[PET-OMAD-S+D3(BJ) (machine-learned potential)] ordered KRhSe0.5S1.5 in Cm, No. 8: formation enthalpy = -0.88 eV/atom
[DFT-HSE06] Mn2FePb3 in Cmmm (remark: doubtful: it includes the strain energy of another functional's geometry): formation enthalpy = 0.31 eV/atom
[PET-OMat-S (machine-learned potential)] AlCoNiTa in F-43m, No. 216, 1 + 1 superlattice: formation enthalpy = -0.43 eV/atom
[DFT-PBEsol] cubic potassium cadmium fluoride: formation enthalpy = -2.40 eV/atom
[RPA@r²SCAN] Mo2C (dimolybdenum carbide) in P-3m1, No. 164: formation enthalpy = -0.08 eV/atom; vs expt.: Mo2C (phase not stated): formation enthalpy -11 kcal/mol, or -0.159 eV/atom (298 K, combustion calorimetry)
[SevenNet-l3i5 (machine-learned potential)] CMgZn in R-3m, No. 166, 4 + 4 superlattice: formation enthalpy = 0.33 eV/atom
[DFT-PBEsol] Pd4W in I4/m, No. 87: formation enthalpy = -0.13 eV/atom
[DFT-r2SCAN] AsHfMn2P in P4/mmm, No. 123, 1 + 1 superlattice: formation enthalpy = -0.40 eV/atom
[DFT-r2SCAN] BaBiCdH in P4/nmm, No. 129: formation enthalpy = -0.64 eV/atom
[DFT-r2SCAN] PdSTe in P2_12_12_1, No. 19 (remark: doubtful: it includes the strain energy of another functional's geometry): formation enthalpy = -0.32 eV/atom
[DFT-HSE06] AlCuNSr in P4/nmm, No. 129: formation enthalpy = -0.47 eV/atom
[DFT-HSE06] ordered Rb0.5K0.5BaP in P-4m2, No. 115, 2 + 2 superlattice: formation enthalpy = -0.74 eV/atom
[DFT-r2SCAN] ordered Ti3Ta0.5Nb0.5 in Pmm2, No. 25, 1 + 1 superlattice: formation enthalpy = 0.06 eV/atom
[DFT-PBEsol] CoInMgPt in P4/mmm, No. 123, 1 + 1 superlattice: formation enthalpy = -0.28 eV/atom
[PET-OMAD-S (machine-learned potential)] PtCu3 in R-3m: formation enthalpy = -0.06 eV/atom; vs expt.: PtCu3 (Pm-3m): formation enthalpy -43.2 kJ/mol
[MS-PBEl] AsGa6N3P2 in Pm, No. 6 (remark: doubtful: it includes the strain energy of another functional's geometry): formation enthalpy = -0.17 eV/atom
[SevenNet-0 (machine-learned potential)] GeNTi3 in Cmcm, No. 63: formation enthalpy = -1.20 eV/atom
[DFT-r2SCAN] Cd2NSc in R-3m, No. 166: formation enthalpy = 0.31 eV/atom
[DFT-PBEsol] wurtzite-derived Mg2N3P: formation enthalpy = -1.08 eV/atom
[DFT-PBEsol] In3Pd2 in P-3m1, No. 164: formation enthalpy = -0.50 eV/atom; vs expt.: formation enthalpy -285 kJ/mol (300 K, high-temperature direct drop calorimetry)
[TPSS] AgAuPdSe in C2/m, No. 12, 2 + 2 superlattice (remark: doubtful: it includes the strain energy of another functional's geometry): formation enthalpy = 0.00 eV/atom
[DFT-PBEsol] ZrTiAl6 in I4mm, 1 + 1 superlattice: formation enthalpy = -0.46 eV/atom
[PET-OMat-S (machine-learned potential)] ordered Fe3Al0.5Ga0.5 in Pmmm, No. 47, 3 + 3 superlattice: formation enthalpy = -0.14 eV/atom
[MACE-MPA-0 (machine-learned potential)] AgS2Sc in I-42d, No. 122: formation enthalpy = -1.11 eV/atom